Computed values

Crystal & Space group & Case & Method & Volume [Å³/atom] & measured \\
\hline
cubic lead difluoride & - & - & PBE & 17.7 & volume = 17.46 Å³/atom (diffraction) \\
MgAgAs-type hafnium nickel stannide & - & at 12 GPa & PET-OMAD-S (machine-learned potential) & 17.0 & HfNiSn (F-43m) at ambient pressure: volume = 18.76 Å³/atom (diffraction) \\
AlCuAg & F-43m, #216 & - & PET-OMat-S (machine-learned potential) & 17.3 & - \\
ullmannite (nickel antimonide sulfide) & - & - & PET-OMAD-S (machine-learned potential) & 16.8 & volume = 17.41 Å³/atom (diffraction) \\
GeSiC2 & R3m, #160 & -3.6% equibiaxial strain in (11-20) & PBEsol & 10.9 & - \\
L12 Pt3Zn & Pm-3m & - & r2SCAN & 14.8 & volume = 14.75 Å³/atom (diffraction) \\
cadmium selenite & R-3c, #167 & - & MACE-MPA-0 (machine-learned potential) & 15.2 & CdSeO3 (Pnma): volume = 13.43 Å³/atom (298 K, diffraction) \\
antifluorite lithium sulphide & Fm-3m, #225 & - & vdW-DF2 & 16.4 & volume = 15.62 Å³/atom (diffraction) \\
Pb3SrTe4 & Pm-3m, #221 & - & PBE & 36.0 & - \\
Cs2SnI6 & Fm-3m & - & optB88-vdW & 45.4 & volume = 43.67 Å³/atom (293 K, diffraction) \\
Mo2Zr Laves phase & - & at 10 GPa & vdW-DF-C09 & 17.1 & Mo2Zr (Fd-3m) at ambient pressure: volume = 17.92 Å³/atom (diffraction) \\
LiAlGe & P4/nmm & - & PBEsol & 18.0 & LiAlGe (F-43m): volume = 17.81 Å³/atom (293 K, diffraction) \\
galena (lead sulphide) & - & - & rev-vdW-DF2 & 27.7 & volume = 26.06 Å³/atom (250 K, diffraction) \\
delafossite AgInO2 & R-3m & at 5 GPa & PET-OMAD-S (machine-learned potential) & 14.1 & AgInO2 (R-3m) at ambient pressure: volume = 14.63 Å³/atom (diffraction) \\
BN & Fmm2 & - & LDA & 8.7 & BN (F-43m): volume = 5.91 Å³/atom (diffraction) \\
hexagonal zinc(II) sulfide & - & - & PBE & 20.2 & volume = 19.81 Å³/atom (diffraction) \\